We ran PBE+D3(BJ) on the θ-alumina (001) surface in C2/m, no. 12 (21.9 Å thick) and found that its ionization potential is 6.77 eV.

We ran DFT-r2SCAN on the monoclinic ordered SnS₀.₅Te₀.₅ (010) surface in Cm, no. 8 (4.3 Å thick) and found that its ionization potential is 4.97 eV.

We ran PBE+U on the (0001) surface plane of geikielite (magnesium titanate) (18.5 Å thick) and found that its ionization potential is 5.73 eV.

We ran DFT-r2SCAN on the (010) surface of Cu2GeSe3 in Cc (11.9 Å film) and found that its ionization potential is 4.90 eV.

We ran DFT-PBE on the (11-20) surface of w-BN in P63mc (3.8 Å film) and found that its ionization potential is 6.08 eV.

We ran DFT-r2SCAN on the B1 zinc oxide (001) surface (17.1 Å thick) and found that its ionization potential is 5.26 eV. In experiments on ZnO (P63mc), the ionisation energy is 7.7 eV (hole-blocking layer, quoted as HOMO level).

When the (010) surface of In2GaAl2As5 in Cm (6.2 Å film) is calculated with HSE06@PBE, the ionization potential is 5.49 eV.

When the (100) surface of Ga5P2As3 in Imm2 (5.9 Å film) is calculated with DFT-PBEsol, the ionization potential is 5.15 eV.

We ran AM05 on the (11-20) surface of Mg4CdSe5 in R3m (4.3 Å film) and found that its ionization potential is 6.18 eV.

We ran DFT-PBEsol on the orthorhombic cesium lead bromide (010) surface (4.5 Å thick) and found that its ionization potential is 6.35 eV. In experiments on CsPbBr3 (orthorhombic perovskite, Pnma), the ionisation energy is 5.61 eV (film, UPS).

When the (11-20) surface of In4NP3 in R3m (10.2 Å film) is calculated with PBE0, the ionization potential is 5.93 eV.

When the (100) surface of LiSiNO in Pca21 (7.8 Å film) is calculated with HSE06@PBE, the ionization potential is 7.01 eV.

When a sheet of MgFeClI₃ is calculated with DFT-HSE06 (remark: doubtful), the ionization potential is 6.54 eV.

We ran PBE0@PBE on a sheet of rhombohedral ordered In₀.₅Ga₀.₅Se in R3m, no. 160 (thickness of 2 layers) (remark: doubtful) and found that its ionization potential is 6.11 eV.

We ran DFT-PBE on the orthorhombic ordered ZnS₀.₅Se₀.₅ (010) surface in Pmc2₁, no. 26 (20.5 Å thick) and found that its ionization potential is 5.71 eV.

When a (111) film of Ag2O (about 8 Å thick, with S for the outermost O) is calculated with HSE06@PBE, the ionization potential is 6.33 eV.